Formula, Space group, Case, Theory, Remark, Result, measured
(100) alpha-cesium bifluoride surface, "I4/mcm, no. 140", 15.3 Å thick, PBEsol, -, ionisation energy 7.50 eV, -
(001) CdLi surface, "Fd-3m, no. 227", 11.3 Å thick, BLYP, -, mean density of states in a window of roughly ±0.2 eV centred on EF 0.334 states/eV per atom, -
C4TaW3, "Pm-3m, no. 221", -, LDA, doubtful: it includes the strain energy of another functional's geometry, alloy formation enthalpy from the Fm-3m parent compounds TaC and WC -11.43 meV per atom, -
antifluorite K2O, Fm-3m, "(110) surface, 9.0 Å film", r²SCAN+D3(BJ)-ATM, -, theoretical lowest direct bandgap 1.468 eV, -
(0001) GaInO3 surface, "R-3, no. 148", 4.7 Å thick, PBE+D3, -, ionisation energy 5.13 eV, -
ordered Hf0.5Zr0.5TiNbN3, "C2, no. 5", -, LDA, -, mean density of states in a window of roughly ±0.4 eV centred on EF 0.392 states/eV per atom, -
Bi4SeS4Te, Cm, -, LDA, -, directional harmonic mean hole mass ⟨1/mh*⟩⁻¹ 0.230 m_e, -
β-tellurium dioxide, -, -, r2SCAN, doubtful: it includes the strain energy of another functional's geometry, enthalpy of formation -1.11 eV/atom, formation enthalpy -323 kJ/mol (orthorhombic)
Ti4CS, I-4m2, -, RPBE, doubtful: it includes the strain energy of another functional's geometry, enthalpy of formation -0.65 eV/atom, -
marcasite-type RuP2, Pnnm, "Co substituting for Ru, 1 in 8", SevenNet-0 (machine-learned potential), -, substitutional energy 0.13 eV, -
As2CaNi2, "I4/mmm, no. 139", -, PBE, -, mean density of states in a window of roughly ±0.4 eV centred on EF 0.550 states/eV per atom, -
Na2CdSi, F-43m, "(110) surface, 4.9 Å film", PBEsol, doubtful, mean density of states in a window of roughly ±0.2 eV centred on EF 0.103 states/eV per atom, -
ordered InCl0.5Br0.5, "Amm2, no. 38", -, GLLB-SC, -, directional harmonic mean hole mass ⟨1/mh*⟩⁻¹ 0.356 m_e, -
ordered Cd0.6Zn0.4S0.6Se0.4, "R3m, no. 160", -, PET-OMAD-S (machine-learned potential), -, bulk modulus B 61 GPa, -
zinc silicon nitride (ZnSiN2), "P3m1, no. 156", "(11-20) face, 4.6 Å thick", HSE06@PBE, -, ionisation energy 6.58 eV, -
GeMoSi, "I4mm, no. 107", "neutral germanium antisite on the molybdenum site (GeMo), 27-atom simulation cell, with respect to the elemental phases", PBEsol, doubtful: it includes the strain energy of another functional's geometry, formation energy 4.31 eV, -
(010) ordered Sn0.5Ge0.5O2 surface, "Cmmm, no. 65", 13.3 Å thick, PBE, -, EA 6.60 eV, -
Ba2PCl, R-3m, "(11-20) surface, 6.9 Å film", r2SCAN, -, γ_surf 0.69 J m⁻², -
CaMoO4, I41/amd, -, r2SCAN, -, cell volume per atom 15.0 Å³ per atom, CaMoO4 (I41/a): volume 12.98 Å³/atom (diffraction)
tantalum carbide (TaC), -, "(110) surface slab, ~10 Å thick, outermost Ta replaced by V", PBE, -, nearest-neighbor distance averaged over all atoms 2.117 Å; vertical distance between the top and bottom atoms 7.788 Å; nearest-neighbor distance between a substituted site and the rest of the film 2.002 Å, -
(11-20) 2H-Si0.5Ge0.5 surface, -, "9.9 Å slab, dangling bonds saturated with H", PBE, -, ionisation energy 4.62 eV, -
(001) orthorhombic lanthanum lutetium oxide surface, -, 8.7 Å thick, PBEsol, -, ionisation energy 5.19 eV, -
ClF2La2Sb, "P4mm, no. 99", "neutral vacant fluorine site (VF), simulation box of 24 atoms", HSE06, -, theoretical largest gap near EF 0.449 eV; theoretical E_LUMO − E_HOMO 0.449 eV; net spin magnetisation per cell 1 Bohr magnetons; largest local spin magnetic moment μ_spin 0.046 Bohr magnetons, -
Al4CoMn4Ni3Si4, "P-43m, no. 215", -, r2SCAN, -, mean density of states in a window of roughly ±0.4 eV centred on EF 0.268 states/eV per atom, -
O6Si2Ti, "C222, no. 21", "antimony substitutional on silicon (SbSi), 25% Sb substitution", PBE, doubtful, net spin magnetisation per cell 1 Bohr magnetons, -
Al2InP3, "P3m1, no. 156", -, PBE, -, enthalpy of formation -0.48 eV/atom, -
Cd3Se2Te, Cmc21, "(110) surface, 13.0 Å film", PBEsol, -, γ_surf 0.26 J m⁻², -
(11-20) CdInO4Sc surface, "R3m, no. 160", 6.8 Å thick, LDA, -, ionisation energy 5.92 eV, -
(100) CN4Si2 surface, "Aea2, no. 41", 5.5 Å thick, PBE0@PBE, -, ionisation energy 7.68 eV, -
zirconia (ZrO2), -, "(001) surface slab, ca. 8 Å thick", HSE06, -, EA 2.65 eV, -
t-barium tetrafluorostannate, -, "atomically thin sheet, layer count 2", MACE-MPA-0+D3(BJ) (machine-learned potential), -, cleavage energy 0.31 J m⁻², -
(110) zinc-blende boron nitride surface, -, 7.7 Å thick, PBE0@PBE, -, theoretical electronic band gap 4.62 eV, "bulk BN (zincblende, F-43m): band gap 6.4 eV (300 K, indirect)"